DFT results

hexagonal Sc5Si3 (space group #193) | r2SCAN+rVV10 | unit-cell parameter a: 7.874 Å | lattice parameter c: 5.813 Å [experiment: a = 7.861, c = 5.812 Å (cell quoted from ICSD entry 23932)]
CrB-type niobium monoboride (space group #63) | HSE06 | unit-cell parameter a: 3.279 Å | unit cell dimension b: 8.701 Å | lattice parameter c: 3.158 Å [experiment: a = 3.297, b = 8.722, c = 3.165 Å (on the paper's own axes)]
gamma-silver(I) tungstate (space group #227) | HSE06 | unit-cell parameter a: 9.435 Å [experiment: a = 9.335 Å (powder X-ray diffraction)]
cubic iron orthogermanate (Fe2GeO4) (space group #227) | revPBE+D3 (remark: D3 may have made this false) | unit-cell parameter a: 8.423 Å [experiment: a = 8.411 Å (spinel, normal spinel)]